Within PBEsol, Mg2Zn3O5 in Cm is found to have a cell volume per atom of 11.9 Å³ per atom.
TaMo3S5Se3 in Pm (-0.75% uniaxial strain along [001]) was studied in GFN1-xTB (tight binding), where its cell volume per atom equals 18.0 Å³ per atom.
GaInN2 in P3m1 was studied in GW (G₀W₀@PBE), where its computed VBM–CBM gap equals 0.97 eV. Measurements on In0.5Ga0.5N (alloy, wurtzite, P63mc) find a band gap of 1.75 eV (film, 295 K, optical absorption).
Within PET-OMAD-S (machine-learned potential), NbSi3C2Ge2 in Cmm2 is found to have a lowest optical-branch frequency at the BZ center (negative for an imaginary mode) of -136.7 cm⁻¹.
InAl7 in P4/mmm was studied in PBEsol, where its mass per unit volume equals 3.627 g/cm3, its average nearest-neighbour interatomic distance equals 2.855 Å, its length of lattice vector a equals 5.888 Å, its c lattice constant equals 4.010 Å and its mean distance between the indium site and the 12 closest atoms equals 2.950 Å.
Within PBE, MoC2 in P6222 is found to have an E_form of 1.18 eV atom⁻¹.
Within PBEsol, Sn2HfNbO6 in P4/mmm is found to have a lowest optical-branch frequency at the BZ center (negative for an imaginary mode) of -131.6 cm⁻¹.
Sc6GaAlN8 in P3m1 was studied in PBEsol, where its mass per unit volume equals 3.960 g/cm3, its average nearest-neighbour interatomic distance equals 2.013 Å, its length of lattice vector a equals 7.215 Å, its c lattice constant equals 4.451 Å and its mean distance between the scandium site and the 4 closest atoms equals 2.138 Å.
Within LDA, CuSbSe2 in P3m1 is found to have a cell volume per atom of 24.3 Å³ per atom.
Hf2Ni2GeSi3 in Pm was studied in PBEsol, where its E_form equals -0.44 eV atom⁻¹.
Within r²SCAN, Cs2AgBiCl6 double perovskite in Fm-3m (-2.4% biaxial strain in the (111) plane) is found to have a length of lattice vector a of 10.74 Å, a mass per unit volume of 4.277 g/cm3, an average nearest-neighbour interatomic distance of 2.885 Å, a minimum first-shell distance around Cl of 2.671 Å, a longest center-to-vertex distance in the Cl coordination polyhedron of 2.697 Å and a strain perpendicular to the (111) plane of 2.788 %. Experiment gives unstrained Cs2AgBiCl6 (double perovskite, Fm-3m) a = 10.777 Å.
InP (-1% biaxial strain in the (001) plane) was studied in GFN1-xTB (tight binding), where its strain-induced change in total energy equals 1.293 meV per atom and its mean biaxial stress (tension positive) equals -0.786 GPa.
PtMn2 in Immm was studied in PET-OMat-S (machine-learned potential) (remark: not the ground state), where its compression modulus equals 180 GPa.
Within LDA, BaSrTi2O6 in Fm-3m (+3% biaxial strain in the (001) plane) is found to have a cell volume per atom of 12.5 Å³ per atom.
Within PBE, Li2CoGeO4 in P2/m (+2% uniaxial strain along [010]) is found to have a maximum local spin moment of 2.548 μB, a strain-induced change in total energy of 2.884 meV per atom and a longitudinal stress in uniaxial tension (+) or compression (−) of 5.042 GPa.
LiSbOSe in R3m was studied in HSE06, where its computed VBM–CBM gap equals 1.98 eV.
In6AlP7 in I-4m2 was studied in MACE-MPA-0 (machine-learned potential), where its VRH shear modulus G equals 30.49 GPa, its E_VRH equals 80.15 GPa, its elastic stiffness c11 equals 121.1 GPa, its elastic stiffness c12 equals 34.36 GPa, its elastic stiffness c13 equals 59.56 GPa and its elastic stiffness c33 equals 97.90 GPa.
NaLiCl2 in P4/mmm was studied in TPSS, where its θ_D^el equals 352.4 K.
Within PET-OMAD-S (machine-learned potential), LuPtBi in P-43m is found to have a VRH shear modulus G of 28.17 GPa, an E_VRH of 76.30 GPa, an ω_max(Γ) of the simulation cell of 151.5 cm⁻¹ and an energy relative to the F-43m ordering of 196.8 meV per atom.
Within PBE, 2H-AgInO2 in P63/mmc (-3% biaxial strain in the (0001) plane, other dimensions held) is found to have a lowest optical-branch frequency at the BZ center (negative for an imaginary mode) of 18.03 cm⁻¹.
Sn2GeSi in Pmm2 was studied in PET-OMat-S (machine-learned potential), where its E_form equals 0.12 eV atom⁻¹.
Y2Hf2O7 pyrochlore (-0.5% uniaxial strain along [110]) was studied in PBE (remark: doubtful: the differences between the cells may be largely numerical noise or rounding), where its CBM effective mass equals 0.64 m0.
Within PBEsol, Ag4Cu5Sn2Sb in Cm is found to have a cell volume per atom of 16.0 Å³ per atom.
Within PBE, defect chalcopyrite CdGa2Se4 (-1% biaxial strain in the (001) plane) is found to have a length of lattice vector a of 5.810 Å, a c lattice constant of 11.10 Å, a mass per unit volume of 5.032 g/cm3, an average nearest-neighbour interatomic distance of 2.486 Å, a minimum first-shell distance around Cd of 2.678 Å and a longest center-to-vertex distance in the Cd coordination polyhedron of 2.678 Å. In experiments on unstrained CdGa2Se4 (defect chalcopyrite, I-4), a = 5.743, c = 10.73 Å (298 K) and the density is 5.32 g/cm³.